Formula  Space group  Case  measured  Theory  Remark  Result
orthorhombic BaAu2GaGe  Cmme, orthorhombic  In_{Ga} center, substitution level 1/6  -  r2SCAN  -  near-Fermi-level density of states (DOS, window half-width ≈ 0.4 eV) 0.470 states/eV per atom
hexagonal Zr6CuGaGe  P-6, hexagonal  -  -  PBEsol  -  near-Fermi-level density of states (DOS, window half-width ≈ 0.4 eV) 1.139 states/eV per atom; formation energy referenced to the P-62m phases of Zr6CuGa2 and Zr6CuGe2 -0.455 meV per atom
Mn3FeAl4  P4/mmm  -  -  vdW-DF-cx  -  near-Fermi-level density of states (DOS, window half-width ≈ 0.4 eV) 0.886 states/eV per atom; DOS spin polarization near E_F -43.86 %; largest local magnetic moment (spin contribution) 1.986 μ_B
monoclinic ordered Sn0.25Ge0.75  Cm, monoclinic  -  -  HSE06  -  near-Fermi-level density of states (DOS, window half-width ≈ 0.4 eV) 0.036 states/eV per atom
tetragonal Ag3SnSe4  I-42m, tetragonal  Cd_{Ag} center (site 2 of 2), substitution level 1/12  -  r2SCAN  -  near-Fermi-level density of states (DOS, window half-width ≈ 0.4 eV) 0.474 states/eV per atom
monoclinic Sr7In3O2  P2/m, monoclinic  Ge_{In} center (next to 2 In and 10 Sr), substitution level 1/6  -  r2SCAN  -  near-Fermi-level density of states (DOS, window half-width ≈ 0.4 eV) 0.322 states/eV per atom
hexagonal Au2Ga2Sn  P63/mmc, hexagonal  -  -  LDA  -  near-Fermi-level density of states (DOS, window half-width ≈ 0.4 eV) 0.336 states/eV per atom
orthorhombic CaTi2O4  Cmcm, orthorhombic  Zr_{Ti} center, substitution level 1/12  -  HSE06  -  near-Fermi-level density of states (DOS, window half-width ≈ 0.4 eV) 0.219 states/eV per atom
monoclinic Sr3Pt8Zn  Cm, monoclinic  -  -  r2SCAN  -  near-Fermi-level density of states (DOS, window half-width ≈ 0.4 eV) 0.441 states/eV per atom
Cs2IrBr5  P4/mmm  -  -  optB88-vdW  -  near-Fermi-level density of states (DOS, window half-width ≈ 0.4 eV) 0.754 states/eV per atom; DOS spin polarization near E_F -17.71 %; largest local magnetic moment (spin contribution) 0.364 μ_B
Ta5W3  P4/mmm  neutral W-on-Ta antisite (site 1 of 3), 32-atom cell  -  PBEsol  -  near-Fermi-level density of states (DOS, window half-width ≈ 0.4 eV) 0.843 states/eV per atom
tetragonal Mg2Rh5CoB2  P4/mbm, tetragonal  neutral V_{Mg} center, 40-atom supercell  -  AM05  -  near-Fermi-level density of states (DOS, window half-width ≈ 0.4 eV) 0.649 states/eV per atom; DOS spin polarization near E_F -32.09 %; total spin magnetic moment of the cell 10.95 μ_B; largest local magnetic moment (spin contribution) 1.972 μ_B
hexagonal CaYPd4Ga2  P-6m2, hexagonal  neutral V_{Ca} center, 32-atom supercell  -  r2SCAN  -  near-Fermi-level density of states (DOS, window half-width ≈ 0.4 eV) 0.459 states/eV per atom
NbW3S3Se5  P3m1  N substituting for S (site 1 of 3), 1 in 9  -  optB88-vdW  -  near-Fermi-level density of states (DOS, window half-width ≈ 0.4 eV) 0.316 states/eV per atom
tetragonal SrAgSi  I-4m2, tetragonal  Pd_{Ag} center, substitution level 1/10  -  r2SCAN  -  near-Fermi-level density of states (DOS, window half-width ≈ 0.4 eV) 0.520 states/eV per atom
Ag2MnGeTe4  I-42m  neutral Mn interstitial, 32-atom cell  -  r2SCAN  -  near-Fermi-level density of states (DOS, window half-width ≈ 0.4 eV) 0.181 states/eV per atom; DOS spin polarization near E_F -11.30 %; total spin magnetic moment of the cell 23.61 μ_B; largest local magnetic moment (spin contribution) 4.458 μ_B
rhombohedral Ca4Zn2Al  R-3m, rhombohedral  Hg_{Al} center, substitution level 1/4  -  r2SCAN  -  near-Fermi-level density of states (DOS, window half-width ≈ 0.4 eV) 0.630 states/eV per atom
monoclinic U2FeS5  C2/c, monoclinic  -  -  BEEF-vdW  -  near-Fermi-level density of states (DOS, window half-width ≈ 0.4 eV) 1.214 states/eV per atom; DOS spin polarization near E_F 80.15 %; largest local magnetic moment (spin contribution) 1.842 μ_B
tetragonal FePt6Cu  P4/mmm, tetragonal  Zn_{Cu} center, substitution level 1/4  -  r2SCAN  -  near-Fermi-level density of states (DOS, window half-width ≈ 0.4 eV) 0.734 states/eV per atom; DOS spin polarization near E_F -4.36 %; total spin magnetic moment of the cell 18.33 μ_B; largest local magnetic moment (spin contribution) 3.491 μ_B
orthorhombic RuB2  -  C_{B} center, substitution level 1/16  -  HISS  -  near-Fermi-level density of states (DOS, window half-width ≈ 0.4 eV) 0.160 states/eV per atom
orthorhombic TiMo2NbS8  Imm2, orthorhombic  neutral V_{Mo} center, 24-atom supercell  -  rVV10  doubtful: the cell, or its vacuum, may be too small for this result  near-Fermi-level density of states (DOS, window half-width ≈ 0.4 eV) 0.468 states/eV per atom; DOS spin polarization near E_F 10.63 %; total spin magnetic moment of the cell 2.016 μ_B
W2Mo2Si6GeC9  R3m  middle pair  -  PBEsol  -  near-Fermi-level density of states (DOS, window half-width ≈ 0.4 eV) 0.356 states/eV per atom
trigonal Ba3MnSb2O9  P-3m1, trigonal  -  Ba3MnSb2O9 (C2/c): ordered moment = 4.08 μB (for Mn, 2.3 K, powder neutron diffraction)  r2SCAN  -  near-Fermi-level density of states (DOS, window half-width ≈ 0.4 eV) 0.099 states/eV per atom; DOS spin polarization near E_F 83.07 %; largest local magnetic moment (spin contribution) 4.379 μ_B
monoclinic Mg5Ag5Zn2  C2/m, monoclinic  Ga_{Zn} center, substitution level 1/6  -  SOGGA11  -  near-Fermi-level density of states (DOS, window half-width ≈ 0.4 eV) 0.322 states/eV per atom
CuSbSe  P213  Mn substituting for Cu, 12.5% Mn  -  BEEF-vdW  -  near-Fermi-level density of states (DOS, window half-width ≈ 0.4 eV) 0.435 states/eV per atom; DOS spin polarization near E_F -18.92 %; total spin magnetic moment of the cell 1.732 μ_B; largest local magnetic moment (spin contribution) 2.294 μ_B
monoclinic V5As3  C2/c, monoclinic  -  -  HSE06  -  near-Fermi-level density of states (DOS, window half-width ≈ 0.4 eV) 0.406 states/eV per atom
tetragonal La2Ta2O5Se2  I4/mmm, tetragonal  neutral La_{i} center, 33-atom supercell  -  PBEsol  doubtful: the average over energy may be far from the value at the Fermi level itself, and can even change the other way  near-Fermi-level density of states (DOS, window half-width ≈ 0.4 eV) 0.366 states/eV per atom
AgSn4  Ccce  -  -  SOGGA  doubtful: it relaxed to a cell whose proportions differ from the given one's by over 8%  near-Fermi-level density of states (DOS, window half-width ≈ 0.4 eV) 0.430 states/eV per atom
HfZr3Ir4Sb4  P-42m  -  -  r2SCAN  -  near-Fermi-level density of states (DOS, window half-width ≈ 0.4 eV) 0.239 states/eV per atom; Voigt–Reuss–Hill shear modulus 67.48 GPa; Hill-averaged Young's modulus 176.2 GPa; stiffness matrix element C11 251.4 GPa; stiffness matrix element C12 102.2 GPa; stiffness matrix element C13 101.9 GPa
triclinic Ag9AuSn4  P-1, triclinic  near configuration  -  PBEsol  -  near-Fermi-level density of states (DOS, window half-width ≈ 0.4 eV) 0.305 states/eV per atom; energy of the pair relative to the two isolated defects 0.034 eV
monoclinic La3Ag5Zn6  C2/m, monoclinic  neutral V_{Zn} center (8-fold site), 28-atom supercell  -  PBEsol  -  near-Fermi-level density of states (DOS, window half-width ≈ 0.4 eV) 0.618 states/eV per atom
tetragonal YScCu  I4mm, tetragonal  neutral V_{Sc} center, 27-atom supercell  -  r²SCAN+SOC  -  near-Fermi-level density of states (DOS, window half-width ≈ 0.4 eV) 1.007 states/eV per atom